Calculated properties

At the r²SCAN level, TaNb3V4Al4 (Pmm2) (+1% biaxial strain in the (001) plane) shows a lattice parameter along the a axis of 4.983 Å, a unit-cell edge length b of 5.182 Å, a c-axis lattice parameter of 7.297 Å, a mass density of 6.799 g/cm³, a mean nearest-neighbour (NN) spacing of 2.665 Å and a minimum first-shell coordination distance d_min of Al of 2.559 Å.
At the r²SCAN level, MnRhCoSi (F-43m) shows a lattice parameter along the a axis of 5.796 Å, a mass density of 8.354 g/cm³ and a mean nearest-neighbour (NN) spacing of 2.510 Å.
According to r²SCAN, Cu2Sb-type MnAlGe (P4/nmm) (+2% uniaxial strain along [001]) has a lattice parameter along the a axis of 3.841 Å, a c-axis lattice parameter of 6.097 Å, a mass density of 5.705 g/cm³, a mean nearest-neighbour (NN) spacing of 2.552 Å, a minimum first-shell coordination distance d_min of Mn of 2.580 Å and a first-shell Mn bond distance (max.) of 2.716 Å. Experiment gives unstrained MnAlGe (P4/nmm) a = 3.914 Å. Experiment gives unstrained MnAlGe (tetragonal, P4/nmm) a density of 5.65 g/cm³.
According to r²SCAN, ZrScRh10 (C2/m) has a lattice parameter along the a axis of 7.722 Å, a unit-cell edge length b of 7.711 Å, a c-axis lattice parameter of 6.202 Å, a mass density of 11.03 g/cm³, a mean nearest-neighbour (NN) spacing of 2.690 Å and a lattice parameter β (conventional cell) of 108.1 deg.